Computed values

## As1 Ga3 Sb2 in I-4m2, biaxially strained by -1.5% in the (001) plane
DFT-LDA results
volume: 25.5 Å³/atom

## Hf1 S4 Sn1 in Cmmm, biaxially strained by -1.6% in the (001) plane
r²SCAN results
volume: 22.4 Å³/atom

## ordered CdS0.5Se0.5 in C2/m, biaxially strained by -1.5% in the (100) plane
GGA-PBE results
volume: 21.9 Å³/atom

## NiSi in Pmmn, -1.2% uniaxial strain along [010]
GGA-PBEsol results
volume: 11.3 Å³/atom
lab value: unstrained NiSi (Pnma): volume 12.10 Å³/atom (diffraction)

## Ge1 Mo2 Si5 V1 in Cm
r²SCAN results
volume: 13.4 Å³/atom

## ordered In0.5Sc0.5N in P4/mmm
DFT-LDA results
volume: 11.7 Å³/atom

## GaAlAsSb in Pmm2, -3% biaxial strain in the (001) plane
GGA-PBE results
volume: 25.9 Å³/atom

## Pd4SiGe3 in I4mm, -2.4% uniaxial strain along [100]
MACE-MPA-0 (machine-learned potential) results
volume: 15.3 Å³/atom

## VNbSi2 in R-3m
PET-OMat-S (machine-learned potential) results
volume: 15.9 Å³/atom

## Au1 In1 Li1 Sn1 in F-43m
r2SCAN+D3(BJ) results
volume: 20.0 Å³/atom

## Hf2 Mo1 Si4 Ta1 in Pmm2
SevenNet-l3i5 (machine-learned potential) results
remark: doubtful: it relaxed to a cell whose proportions differ from the given one's by over 8%
volume: 16.9 Å³/atom

## ordered Ga0.5Al0.5 in P-3m1, biaxially strained by +2.4% in the (0001) plane
GGA-PBE results
volume: 18.2 Å³/atom